DFT results

Compound & Symmetry & Case & experimental value & Method & Remark & Result \\
\hline
HgZn3Se4 & P3m1 & Ga substituting for Hg, 1 in 4 & - & r²SCAN+D4 & - & ΔE$_{sub}$ -0.01 eV \\
Sr$_2$CuOsO$_6$(100) surface & I4/m & 10.7 Å film & - & r²SCAN+D3(BJ)-ATM & - & VBM depth below vacuum 4.80 eV \\
ScNb2B6 & P6/mmm & - & - & PBEsol & - & volume per atom 9.2 A^3/atom \\
NaMn3O6 & C2/m & (010) surface, 16.9 Å film & - & r2SCAN & - & computed E$_{gap}$ 0.00 eV \\
Mg$_3$Pd$_4$Al & I4/mmm & neutral $\mathrm{V_{Mg}}$ (14-fold site), 32-atom cell, from the pure elements & - & BEEF-vdW & doubtful: it includes the strain energy of another functional's geometry & defect formation enthalpy ΔH$_f$ 1.69 eV \\
Ga$_4$AlP$_3$As$_2$ & Cm & neutral $\mathrm{Al_{As}}$ (next to 2 Al and 2 Ga), 30-atom cell, from the pure elements & - & HSE06 & doubtful: it includes the strain energy of another functional's geometry & defect formation enthalpy ΔH$_f$ 3.89 eV \\
InAl$_2$P$_2$As & P6$_3$mc & - & - & r2SCAN & - & formation energy per atom -0.55 eV atom⁻¹ \\
BaPdSi3 & I4mm & - & a = 4.396 Å (X-ray powder diffraction) & r2SCAN & - & lattice parameter along the a axis 4.418 Å; c 10.22 Å \\
Sc$_2$Mn$_3$Al & R$\bar{3}$m & $\mathrm{Mg_{Sc}}$, 1 in 8 & - & r²SCAN+SOC & - & ΔE$_{sub}$ 0.95 eV \\
MnPt$_7$Si$_2$ & I4/mmm & - & - & LDA & not the ground state; doubtful: it includes the strain energy of another functional's geometry & formation energy per atom -0.48 eV atom⁻¹ \\
AgHS & Aem2 & nanosheet, 2 layers & - & r²SCAN+rVV10 & - & VBM depth below vacuum 5.46 eV \\
D019 WIr$_3$(10$\bar{1}$1) surface & P6$_3$/mmc & 12.9 Å film & - & r2SCAN & - & average distance from each atom to its closest neighbor 2.646 Å; distance between the top and bottom atomic planes of the slab 12.11 Å; separation of the closest pair of atoms 2.584 Å \\
YAu2GaAl & P4/nmm & neutral Au vacancy (4-fold site), 30-atom cell & - & r²SCAN-L & - & N(E) within ~0.4 eV of E$_F$ 0.478 states/eV per atom \\
ScZnGa$_5$ & P4/mmm & - & - & LDA & - & N(E) within ~0.4 eV of E$_F$ 0.359 states/eV per atom \\
NbNi$_3$ & - & (0001)-oriented film, about 13 Å thick, with Ti for the outermost Nb & - & PBEsol & - & computed E$_{gap}$ 0.00 eV \\
TaNi2S3 & P21/m & sheet, 1 layer & - & LDA & doubtful: it includes the strain energy of another functional's geometry & formation energy per atom -0.75 eV atom⁻¹ \\
MoVS3Te & P3m1 & - & - & SOGGA & - & N(E) within ~0.4 eV of E$_F$ 0.361 states/eV per atom; spin polarization near the Fermi level -28.43 %; largest local spin magnetic moment μ$_{spin}$ 0.792 Bohr magnetons \\
In$_5$GaSe$_3$S$_3$ & P3m1 & $\mathrm{Si_{Ga}}$, 1 in 4 & - & LDA & doubtful: it includes the strain energy of another functional's geometry & ΔE$_{sub}$ 1.64 eV \\
SrGaBi & Pnma & neutral $\mathrm{Ga_{Bi}}$, 24-atom cell, from the pure elements & - & r2SCAN & - & defect formation enthalpy ΔH$_f$ 1.26 eV \\
NbW3Mo6 & P21/m & (010) surface, 6.7 Å film & - & PBEsol & - & N(E) within ~0.2 eV of E$_F$ 0.999 states/eV per atom \\
InAlGa2As2Sb2 & Cm & - & - & r2SCAN & - & reciprocal of the direction-averaged inverse hole effective mass 0.137 m₀; Hill-averaged shear modulus G$_H$ 34.00 GPa; Hill-averaged Young's modulus 85.46 GPa; InAl$_3$As$_2$Sb$_2$–InGa$_3$As$_2$Sb$_2$ mixing energy (Cm endmembers as reference) -8.121 meV per atom; Poisson's ratio (Hill) 0.257; Vickers hardness H$_V$ from an empirical formula 5.134 GPa \\
shcherbinaite (vanadium pentoxide) & - & (100) face, 5.3 Å film & - & HSE06 & - & surface energy per unit area 0.21 J m-2 \\
VPt5Ni6 & Immm & (001) surface, 11.3 Å film & - & PBEsol & - & surface energy per unit area 2.25 J m-2 \\
AgCuSnTe$_3$(010) surface & P2$_1$/m & 4.3 Å film & - & HISS & doubtful: this k-mesh is coarse for a metal & VBM depth below vacuum 5.02 eV \\
Zr3Pt2NiGe3 & Imm2 & - & - & HSE06 & - & volume per atom 18.5 A^3/atom \\
IrRhZn$_4$Si$_2$ & P$\bar{6}$m2 & - & - & r2SCAN & - & N(E) within ~0.2 eV of E$_F$ 0.168 states/eV per atom \\
NaRhS$_2$(11$\bar{2}$0) surface & P$\bar{3}$m1 & 7.2 Å film & - & HSE12s & - & CBM depth below vacuum 3.96 eV \\
copper metasilicate & Pmma & $\mathrm{Pd_{Cu}}$, 1 in 6 & undoped CuSiO3 (dehydrated dioptase, R-3): band gap = 3.52 eV (powder, 300 K, UV-VIS reflectance) & HSE06+D3(BJ) & not the ground state; doubtful & computed width of the largest electronic gap close to E$_F$ 3.757 eV; computed energy of the lowest unoccupied state relative to the highest occupied state 3.757 eV; net magnetic moment of the simulation cell (spin only) 1 Bohr magnetons; largest local spin magnetic moment μ$_{spin}$ 0.761 Bohr magnetons \\
rock-salt indium phosphide & Fm$\bar{3}$m & $\mathrm{Y_{In}}$, 1 in 16 & - & r2SCAN & - & N(E) within ~0.4 eV of E$_F$ 0.442 states/eV per atom \\
Pb4SnSe2Te3 & Cm & - & - & PBEsol & - & wavenumber of the lowest-lying optical phonon at the Brillouin zone centre (negative if imaginary) 33.41 cm⁻¹ \\
YAgAl & P31m & $\mathrm{Ni_{Ag}}$ (next to 6 Al and 3 Y), 1 in 9 & - & r2SCAN & - & N(E) within ~0.4 eV of E$_F$ 0.563 states/eV per atom \\
MnSnSb$_2$O$_8$(010) surface & Cmmm & 6.8 Å film & - & PBEsol & not the ground state & surface energy per unit area 0.53 J m-2 \\